First-principles data

At the HSEsol level, the point defect As_{Te} in rock salt PbTe [Fm-3m] (1 in every 16 substituted) shows a theoretical largest gap near EF of 0.972 eV and a theoretical ε(lowest unoccupied) − ε(highest occupied) of 0.000 eV. As measured, undoped PbTe (rock salt, Fm-3m) has a band gap of 0.19 eV (4 K, earlier experiment).
According to LDA, the point defect Ag_{Cd} in CsNiCl3-type CsCdBr3 (1 in every 6 substituted) has a theoretical largest gap near EF of 2.049 eV and a theoretical ε(lowest unoccupied) − ε(highest occupied) of 0.299 eV. As measured, undoped CsCdBr3 (P63/mmc) has an optical gap of 4.1 eV (experimental value quoted from earlier work).
According to HSE06@PBE, the point defect In_{Ga} (site 2 of 2) in trigonal GaAl2N3 [P3m1] (1 in every 8 substituted) has a theoretical largest gap near EF of 3.813 eV and a theoretical ε(lowest unoccupied) − ε(highest occupied) of 3.813 eV. Experiment gives GaAl2N3 (alloy, P63mc) a band gap of 4.87 eV (film, optical transmittance and reflectance).
According to r2SCAN, the point defect B_{Si} (next to 4 Si) in tetragonal ordered Ge0.25Si0.75 [P-4m2] (1 in every 24 substituted) has a theoretical largest gap near EF of 0.396 eV and a theoretical ε(lowest unoccupied) − ε(highest occupied) of 0.000 eV.
At the revTPSS level, the point defect Ba_{Y} in tetragonal YBiO4 [I4_1/amd] (1 in every 4 substituted) shows a theoretical largest gap near EF of 0.664 eV and a theoretical ε(lowest unoccupied) − ε(highest occupied) of 0.000 eV.
According to PBE, the point defect Ge_{Ga} in monoclinic InGaAl2N4 [Pm] (1 in every 4 substituted) has a theoretical largest gap near EF of 1.426 eV and a theoretical ε(lowest unoccupied) − ε(highest occupied) of 0.000 eV.
At the HSE03 level, the point defect Te_{Br} in a sheet of Sc2F3Br3 (1 in every 12 substituted) shows a theoretical largest gap near EF of 1.649 eV, a theoretical ε(lowest unoccupied) − ε(highest occupied) of 1.474 eV, a net spin magnetisation per cell of 1 μ_B and a maximum local spin moment of 0.471 μ_B.
According to HSE06@PBE, monoclinic HfO2 has a theoretical largest gap near EF of 5.841 eV and a theoretical ε(lowest unoccupied) − ε(highest occupied) of 5.841 eV. Measurements on HfO2 (P21/c) find a band gap of 6.0 eV (monoclinic, approximate).
At the PBE level, the point defect V_{Te}[0] in wurtzite CdTe [P6_3mc] (36 atoms per supercell) (remark: doubtful) shows a theoretical largest gap near EF of 0.980 eV. In the lab, CdTe (wurtzite, P63mc) shows a band gap of 1.53 eV (nanostructure, micro-photoluminescence).
At the HSE06@PBE level, cristobalite-type BPO4 [I-4] shows a theoretical largest gap near EF of 9.570 eV and a theoretical ε(lowest unoccupied) − ε(highest occupied) of 9.570 eV.
According to PBE0, orthorhombic TiSiO4 [Cmmm] has a theoretical largest gap near EF of 3.398 eV and a theoretical ε(lowest unoccupied) − ε(highest occupied) of 3.398 eV.
According to HSE06, the point defect Ga_{Ge} (4-fold site) in rhombohedral ordered Sn0.5Ge2.5N4 [R-3m] (20% Ga doping) has a theoretical largest gap near EF of 1.746 eV, a theoretical ε(lowest unoccupied) − ε(highest occupied) of 0.000 eV, a net spin magnetisation per cell of 1 μ_B and a maximum local spin moment of 0.157 μ_B.
At the PBEsol level, the point defect Ni_{Ti} in cubic Ba2SnTiO6 [Fm-3m] (1 in every 4 substituted) shows a theoretical largest gap near EF of 1.792 eV and a theoretical ε(lowest unoccupied) − ε(highest occupied) of 0.588 eV.
At the PBE level, orthorhombic CdSe [Cmc2_1] (biaxially strained by -0.8% in the (11-20) plane) shows a theoretical largest gap near EF of 0.538 eV and a theoretical ε(lowest unoccupied) − ε(highest occupied) of 0.538 eV. Experiment gives unstrained CdSe (hexagonal, P63mc) a band gap of 1.74 eV.
According to mBJ, the point defect Nb_{Te} in rhombohedral Li2ZrTeO6 [R3] (1 in every 4 substituted) has a theoretical largest gap near EF of 3.322 eV and a theoretical ε(lowest unoccupied) − ε(highest occupied) of 0.000 eV. As measured, undoped Li2ZrTeO6 (R3) has a band gap of 4.06 eV.
At the PBE0 level, the point defect V_{Cd}[0] in trigonal Cd3Zn3TeS2Se3 [P31m] (36 atoms per supercell) shows a theoretical largest gap near EF of 1.323 eV, a theoretical ε(lowest unoccupied) − ε(highest occupied) of 0.873 eV and a maximum local spin moment of 0.368 μ_B.